β-iron selenide (P4/nmm); RPBE; average volume per atom 28 A^3/atom; vs lab value: volume = 19.65 Å³/atom (293 K, diffraction)
YbAl2 (Fd-3m); rev-vdW-DF2; average volume per atom 20 A^3/atom
KSb (P21/c); SCAN; average volume per atom 38 A^3/atom; vs lab value: volume = 37.95 Å³/atom (diffraction)
Na3Li(SO4)2·6H2O (R3c); DFT (PBE); average volume per atom 10 A^3/atom
Ni2TiAl (Fm-3m); optB88-vdW; average volume per atom 13 A^3/atom
alpha-beryllium hydride; RPBE; average volume per atom 9 A^3/atom; vs lab value: volume = 8.09 Å³/atom (diffraction)
InPS4 (I-4); LAK; average volume per atom 26 A^3/atom; vs lab value: volume = 23.87 Å³/atom (diffraction)
antimony trifluoride (Ama2); PET-OMATPES (a learned potential that was trained on r²SCAN), at its own relaxed structure and not DFT's; average volume per atom 16 A^3/atom; vs lab value: volume = 16.76 Å³/atom (diffraction)
SrMgF4 (P21); hybrid DFT (HSE06); average volume per atom 13 A^3/atom; vs lab value: volume = 13.20 Å³/atom (150 K, diffraction)
Tm2ZnS4 (Pnma); optB88-vdW; average volume per atom 23 A^3/atom; vs lab value: volume = 23.21 Å³/atom (diffraction)
cobalt diphosphide (P21/c); PBE0; average volume per atom 13 A^3/atom
LuNi (Pnma); OFR2; average volume per atom 18 A^3/atom
La3Te4 (I-43d); r²SCAN+D4; average volume per atom 32 A^3/atom; vs lab value: volume = 31.79 Å³/atom (diffraction)
PRbSe6 (Pca21); hybrid DFT (HSE06); average volume per atom 32 A^3/atom; vs lab value: volume = 28.92 Å³/atom (293 K, diffraction)
NiAs-type PtSn (P63/mmc); DFT-LDA; average volume per atom 20 A^3/atom; vs lab value: volume = 19.78 Å³/atom (diffraction)
Bi4Ce3Pd3 (I-43d); rVV10; average volume per atom 26 A^3/atom
hcp scandium (P63/mmc); revPBE+D3; average volume per atom 23 A^3/atom; vs lab value: volume = 25.00 Å³/atom (diffraction)
cubic praseodymium dihydride; optB86b-vdW; average volume per atom 14 A^3/atom; vs lab value: volume = 13.80 Å³/atom (diffraction)
sodium triborate (P21/c); r²SCAN+D4; average volume per atom 11 A^3/atom; vs lab value: volume = 11.12 Å³/atom (diffraction)
YNiSi3 (Cmmm); RPBE; average volume per atom 17 A^3/atom; vs lab value: YNiSi3 (Amm2): volume = 16.59 Å³/atom (diffraction)
Dy4GaS9Sb (Aea2); AM05; average volume per atom 21 A^3/atom; vs lab value: volume = 21.73 Å³/atom (293 K, diffraction)
EuWO4 (I41/a); HSEsol; average volume per atom 14 A^3/atom
hexagonal phosphorus pentoxide; BLYP; average volume per atom 21 A^3/atom; vs lab value: volume = 14.59 Å³/atom (diffraction)
CrB-type yttrium monosilicide (Cmcm); r²SCANh; average volume per atom 22 A^3/atom
lawsonite (CaAl2Si2O7(OH)2·H2O) (Cmcm); MS2; average volume per atom 9 A^3/atom; vs lab value: volume = 8.90 Å³/atom (diffraction)
Cs2HgCl4 (Pnma); DFT (r2SCAN); average volume per atom 37 A^3/atom; vs lab value: volume = 35.38 Å³/atom (diffraction)
A15 IrV3; hybrid DFT (HSE06); average volume per atom 13 A^3/atom; vs lab value: volume = 13.70 Å³/atom (diffraction)
beta-lead fluoride; PBE+D3; average volume per atom 18 A^3/atom; vs lab value: volume = 18.02 Å³/atom (diffraction)
hexagonal erbium disilicide; BLYP; average volume per atom 20 A^3/atom
yttrium orthoaluminate (Pnma); HSE06+D3; average volume per atom 10 A^3/atom; vs lab value: YAlO3 (P63/mmc): volume = 12.34 Å³/atom (diffraction)
RbCu2VS4 (Ama2); LAK; average volume per atom 24 A^3/atom; vs lab value: volume = 22.71 Å³/atom (293 K, diffraction)
fluorite-type lutetium dihydride; r²SCAN+rVV10; average volume per atom 10 A^3/atom; vs lab value: volume = 10.62 Å³/atom (diffraction)